Within r2SCAN meta-GGA, Ag substituting for Cu in Cu2CdSnSe2Te2 (space group Fmm2) (1 in 8) is found to have an a-axis lattice constant of 8.589 Å, a lattice parameter b of 8.643 Å, a cell length c of 11.96 Å, a doped-site bond distance d_avg, averaged over the 4 nearest neighbours of 2.695 Å and a volumetric strain based on volume per atom of 1.526 %.
A Si(C) center in TiCr2AlC2 (space group P63/mmc, no. 194) (site fraction 1/16) was studied in r2SCAN+rVV10, where its electronic DOS in a window of about ±0.4 eV centered on the Fermi energy equals 0.454 states/eV per atom, its spin polarisation in the vicinity of the Fermi level equals 32.93 %, its net spin magnetisation per cell equals 29.42 μB and its largest on-site spin moment equals 2.010 μB.
The (010) surface of MnPt5Ni6 (space group Cmmm) (5.6 Å film) was studied in r2SCAN meta-GGA, where its electronic DOS in a window of about ±0.2 eV centered on the Fermi energy equals 0.961 states/eV per atom, its spin polarisation in the vicinity of the Fermi level equals -66.55 % and its largest on-site spin moment equals 3.936 μB.
A neutral Ta(Sn) center in Ta2V3Sn (space group P63/mmc, no. 194) (pure-element reservoirs, 36-atom supercell) was studied in r2SCAN meta-GGA, where its E_form equals -0.45 eV.
Within DD-RSH-CAM, a Nb(V) center in scheelite ScVO4 (site fraction 1/8) is found to have a calculated largest energy gap near the Fermi level of 5.061 eV and a calculated energy separation between the highest filled and lowest empty states of 5.061 eV. Measurements on undoped ScVO4 (I41/amd) find an optical gap of 3.49 eV (77 K, lowest band of the luminescence excitation spectrum).
Within r2SCAN meta-GGA, ordered AlAs0.8Sb0.2 (space group Cm, no. 8) is found to have an a-axis lattice constant of 7.069 Å, a lattice parameter b of 20.44 Å and a cell length c of 4.083 Å.
Within HSE03, cubic BaFeO3 (space group Pm-3m, no. 221) is found to have an electronic DOS in a window of about ±0.4 eV centered on the Fermi energy of 0.102 states/eV per atom and a largest on-site spin moment of 3.713 μB.
Within WC, Cd2Zn4S3Se3 (space group Cm, no. 8) is found to have a harmonic mean of the directional hole effective masses of 0.249 m_e.
Within DD-RSH-CAM, Hf2TeSH2Br2 (space group Pm, no. 6) is found to have a calculated band gap Eg of 2.40 eV.
Within DFT (PBEsol), ordered Ga0.75Al0.25As (space group P-4m2, no. 115) is found to have a calculated largest energy gap near the Fermi level of 0.740 eV and a calculated energy separation between the highest filled and lowest empty states of 0.740 eV. Measurements on Ga0.75Al0.25As (alloy, F-43m) find a band gap of 1.81 eV (film, 300 K, direct, reflectivity).
HfIr2Ga (space group Fmmm, no. 69) was studied in PET-OMat-S (machine-learned potential), where its Hill-averaged shear modulus GH equals 80.06 GPa, its Hill-averaged Young's modulus equals 213.4 GPa, its elastic stiffness constant C11 equals 272.7 GPa, its elastic stiffness constant C12 equals 192.7 GPa, its elastic stiffness constant C13 equals 170.7 GPa and its elastic stiffness constant C33 equals 304.3 GPa.
Within r2SCAN+D3(BJ), ordered HfSe1.25S0.75 (space group Pm, no. 6) is found to have a V/N of 24.5 Å^3/atom.